Calculated properties

| Crystal | Space group | Case | Method | Remark | Result | experiment |
|---|---|---|---|---|---|---|
| Ti2TaMn | P4/mmm | (110) surface, 8.4 Å film | HSE | - | calculated band gap Eg 0.00 eV | - |
| orthorhombic Pt3Si | Pnma, no. 62 | - | BEEF-vdW | - | average DOS within approximately ±0.4 eV of the Fermi level 0.314 states/eV per atom | - |
| Co5NiB2 | C2 | - | PET-OMat-S (machine-learned potential) | doubtful: the cell's symmetry or starting geometry may have kept it from a lower structure | ΔEf -0.17 eV atom⁻¹ | - |
| cubic Mg6Ga2N (111) surface | Fm-3m, no. 225 | 14.9 Å thick film | rev-vdW-DF2 | - | workfunction 3.97 eV | - |
| FeIr6Ga5 | C2/m | Ge substituting for Ga (site 3 of 3), 1 in 10 | r²SCAN | - | average DOS within approximately ±0.4 eV of the Fermi level 0.542 states/eV per atom; spin polarization near the Fermi level -18.99 %; M_tot per cell 8.504 μ_B; largest local spin magnetic moment μ_spin 3.354 μ_B | - |
| trigonal Rb2YScS4 (11-20) surface | P-3m1, no. 164 | 7.8 Å thick film | HISS | - | E_vac − E_VBM 5.34 eV | - |
| orthorhombic Cu2GeS3 | Imm2, no. 44 | S-site Bi (next to 2 Cu and 2 Ge), 1-in-15 replacement | LDA | - | average DOS within approximately ±0.4 eV of the Fermi level 0.193 states/eV per atom | - |
| monoclinic Ti2Mo3S10 | Cm, no. 8 | 2D sheet, 1L nanosheet | rev-vdW-DF2 | doubtful: the gap is so narrow that the bands may be crossed or inverted | calculated lowest direct bandgap 0.046 eV | - |
| orthorhombic CsAlCl4 (100) surface | Pnma, no. 62 | 11.6 Å thick film | PET-OMat-S (machine-learned potential) | - | E_surf 0.06 J/m^2 | - |
| hexagonal NbNiSn | P63/mmc, no. 194 | neutral missing Ni atom, 36-atom cell, chemical potentials of the pure elements | GGA-PBEsol | - | formation energy 0.85 eV | - |
| monoclinic SrMg9Y2 | C2/m, no. 12 | Mg-site Pb (site 2 of 3), 1-in-27 replacement | optPBE-vdW | doubtful: it includes the strain energy of another functional's geometry | substitutional energy -0.62 eV | - |
| BaLa2Se3 | P-3m1 | - | GGA-PBEsol | - | average volume per atom 29.4 Å^3/atom | - |
| monoclinic RhBr3 | C2/m, no. 12 | 2D sheet, 3-layer | HISS | - | electron affinity χ 4.26 eV | - |
| hexagonal BaRh6Ge4 | P-6m2, no. 187 | neutral missing Ge atom (9-fold site), calculated in a cell of 33 atoms | GGA-PBEsol | - | average DOS within approximately ±0.4 eV of the Fermi level 0.661 states/eV per atom | - |
| orthorhombic Ba2Au3Si | Pmm2, no. 25 | Au-site Ga (next to 2 Si), 1-in-12 replacement | r²SCAN | - | average DOS within approximately ±0.4 eV of the Fermi level 0.495 states/eV per atom | - |
| tetragonal AgInTe2 | I-42d, no. 122 | - | HSE | - | average volume per atom 34.2 Å^3/atom | volume 33.02 Å³/atom (diffraction) |
| hexagonal Ba2SrAu6 | P6/mmm, no. 191 | - | PET-OMAD-S (machine-learned potential) | - | elastic tensor component C44 18.92 GPa; VRH Poisson's ratio 0.347; longitudinal wave speed cL in a polycrystal 2.623 km/s; polycrystalline shear wave velocity 1.268 km/s; ΘD (elastic) 142.6 K | - |
| Sc2Pt4AlGe | Amm2 | (010) surface, 7.0 Å film | optB88-vdW | - | average DOS within approximately ±0.2 eV of the Fermi level 0.451 states/eV per atom | - |
| trigonal Cd2Zn6S5Se3 | P3m1, no. 156 | neutral antisite Se on the S sublattice (site 2 of 5), calculated in a cell of 48 atoms | HSE | - | mean outward displacement of first-shell atoms from the defect site 0.085 Å; largest displacement of a host atom 0.091 Å | - |
| tetragonal Ti12PtIn3 | P4/mmm, no. 123 | - | HISS | - | average DOS within approximately ±0.4 eV of the Fermi level 0.833 states/eV per atom | - |
| BaHfP2O8 | C2/m | As substituting for O (site 3 of 3), 1 in 32 | r2SCAN+rVV10 | - | M_tot per cell 1 μ_B; largest local spin magnetic moment μ_spin 0.358 μ_B | - |
| tetragonal FeCo2PtNi4 | P4mm, no. 99 | neutral missing Ni atom (next to 4 Co, 4 Ni and 4 Pt), calculated in a cell of 32 atoms | r²SCAN | - | mean outward displacement of first-shell atoms from the defect site -0.023 Å; largest displacement of a host atom 0.057 Å | - |
| LaAuO3 | P21/m | Zn substituting for Au, 1 in 6 | HSE | - | calculated widest gap in the density of states around EF 1.986 eV; calculated electronic gap between occupied and empty levels 1.241 eV; M_tot per cell 1 μ_B; largest local spin magnetic moment μ_spin 0.259 μ_B | - |
| trigonal Au3In4Bi3 | P3m1, no. 156 | Au-site Cu (next to 3 Au and 4 In), 1-in-9 replacement | r2SCAN+D3(BJ)-ATM | - | substitutional energy 0.42 eV | - |